First-principles data

Co3Ti2Si [P-3m1] | r²SCAN | volume: 12.3 Å³/atom
wurtz-stannite CdCu₂S₄Si, 5 GPa | r²SCAN | volume: 18.1 Å³/atom; vs observed: CdCu2S4Si (Pmn21) at ambient pressure: volume = 19.24 Å³/atom (diffraction)
LaLuO₃ [R-3c, #167] | MACE-MPA-0 (machine-learned potential) | volume: 14.8 Å³/atom
Cd₂PdY₃ [P-3m1, #164] | GGA-PBEsol | volume: 23.4 Å³/atom
Hf₆Sb₂V [P-62m, #189], 6 GPa | GGA-PBEsol | volume: 19.7 Å³/atom
As₃GaIn₃Sb [Amm2, #38] | HSE | volume: 28.6 Å³/atom
CrMnPt₆ [P4/mmm, #123] | GGA-PBEsol | volume: 14.4 Å³/atom
Zr3ReAl3Si2 [P-62m], +1% uniaxial strain along [0001] | HSE | volume: 17.2 Å³/atom
As₃Mg₂PSn₂ [Amm2, #38] | MACE-MPA-0 (machine-learned potential) | volume: 27.7 Å³/atom
KLaZrSnO6 [I-4], -2% biaxial strain in the (110) plane | r²SCAN | volume: 13.2 Å³/atom
InGa3PSb3 [Amm2], +1.5% biaxial strain in the (100) plane | r²SCAN | volume: 28.6 Å³/atom
S₂SeTeZn₄ [Pm, #6], (001) in-plane biaxial strain of -1.6% | Stillinger-Weber (force field) | volume: 22.5 Å³/atom
AuAlSnSe4 [I-4] | LDA | volume: 25.0 Å³/atom
BaPd₂Sb₂Sc [P-3m1, #164] | MS-PBEl | volume: 24.6 Å³/atom
C₂₆H₁₈Se₂ [P-1, #2], 2 GPa | HSE06+D3 | volume: 9.4 Å³/atom; vs observed: C26H18Se2 (P-1) at ambient pressure: volume = 11.06 Å³/atom (292 K, diffraction)
Ba2Ru3O8 [C2/m], -2.4% biaxial strain in the (001) plane | r²SCAN | volume: 14.5 Å³/atom
Ag₃Sn [P6₃/mmc, #194], (10-10) in-plane biaxial strain of +0.8% | r²SCAN | volume: 19.0 Å³/atom; vs observed: unstrained Ag3Sn (Pmmn): volume = 18.49 Å³/atom (diffraction)
C₂HfNb [P4/mmm, #123] | GGA-PBEsol | volume: 11.6 Å³/atom
BaHIS [P6₃mc, #186] | HSE | volume: 34.2 Å³/atom
Ga₂NSi₂Y₂ [I4/mmm, #139] | r²SCAN | volume: 18.3 Å³/atom
CNb₂O₂ [R-3m, #166] | r2SCAN+D3(BJ) | volume: 11.9 Å³/atom
cubic PbTiO3 [Pm-3m] | optB88-vdW | volume: 12.3 Å³/atom; vs observed: PbTiO3 (P4mm): volume = 12.66 Å³/atom (90 K, diffraction)
IOSc [C2/m, #12], (100) in-plane biaxial strain of -1% | r2SCAN+D3(BJ) | volume: 22.0 Å³/atom
1T-PdS₂ [P-3m1, #164] | rev-vdW-DF2 | volume: 17.1 Å³/atom; vs observed: PdS2 (Pbca): volume = 18.99 Å³/atom (diffraction)
Al₃As₃In₄P₄ [R3m, #160], 1 GPa | r²SCAN | volume: 24.1 Å³/atom
As₄Hf₄IrRh₃ [P-43m, #215] | GGA-PBEsol | volume: 18.2 Å³/atom
IrOSr₆ [P-31m, #162] | PET-OMAD-S (machine-learned potential) | volume: 38.7 Å³/atom
Zr6PdSe2 [P-62m], at 10 GPa | vdW-DF3-opt2 | volume: 18.5 Å³/atom
C₄H₂N₄S₄ [C2/c, #15], 4.5 GPa | rVV10 | volume: 12.0 Å³/atom; vs observed: C4H2N4S4 (C2/c) at ambient pressure: volume = 15.05 Å³/atom (291 K, diffraction)
O₄PbW [P2₁3, #198] | r²SCAN | volume: 16.8 Å³/atom; vs observed: O4PbW (I41/a): volume = 15.28 Å³/atom (diffraction)
Al₃LaPd₂RhY₂ [Amm2, #38] | r²SCAN | volume: 20.4 Å³/atom
GaInP₂ [P3m1, #156] | BEEF-vdW | volume: 23.9 Å³/atom